Calculated properties

| crystal | space group | case | method | mean atomic volume [A^3/atom] | experiment |
|---|---|---|---|---|---|
| tetragonal niobium arsenide (NbAs) | I4<sub>1</sub>md | +2.4% biaxial strain parallel to (001) | r²SCAN | 18.0 | unstrained NbAs (I41md): volume = 17.39 Å³/atom (diffraction) |
| rhombohedral silver(I) nitrate (AgNO<sub>3</sub>) | R3c | uniaxial strain ε = +2% along [0001] | PBEsol | 12.8 | unstrained AgNO3 (Pbca): volume = 12.97 Å³/atom (diffraction) |
| orthorhombic CrMnO<sub>4</sub> | Cmmm | - | PBEsol | 9.2 | CrMnO4 (Cmcm): volume = 12.84 Å³/atom (298 K, diffraction) |
| trigonal In<sub>3</sub>AlGa<sub>2</sub>P<sub>3</sub>As<sub>3</sub> | P31c | - | PBE | 25.0 | - |
| trigonal TiWN | P31m | +2.4% biaxial strain parallel to (0001) | PBE | 12.6 | - |
| rhombohedral AlGaF<sub>6</sub> | R-3 | - | PBE+D3 | 11.1 | - |
| fluorite-type platinum dialuminide | - | - | RPBE | 18.0 | volume = 17.20 Å³/atom (diffraction) |
| orthorhombic GeSi<sub>2</sub>O<sub>6</sub> | C222 | - | MACE-MPA-0+D3(BJ) (machine-learned potential) | 14.6 | - |
| rhombohedral SnSi<sub>4</sub>CGe<sub>4</sub> | R3m | pressure: 4 GPa | PET-MAD-S 1.6 (machine-learned potential) | 19.5 | - |
| orthorhombic La<sub>2</sub>TiO<sub>5</sub> | - | uniaxial strain ε = -1% along [100] | PET-OMat-S (machine-learned potential) | 15.6 | unstrained La2TiO5 (Pnma): volume = 15.46 Å³/atom (293 K, diffraction) |
| orthorhombic CoFe | Cmmm | - | LDA | 10.6 | CoFe (Pm-3m): volume = 11.66 Å³/atom (diffraction) |
| Cu2GaInSe4 | I-4 | +1.2% biaxial strain in the (001) plane | PET-OMat-S (machine-learned potential) | 24.2 | - |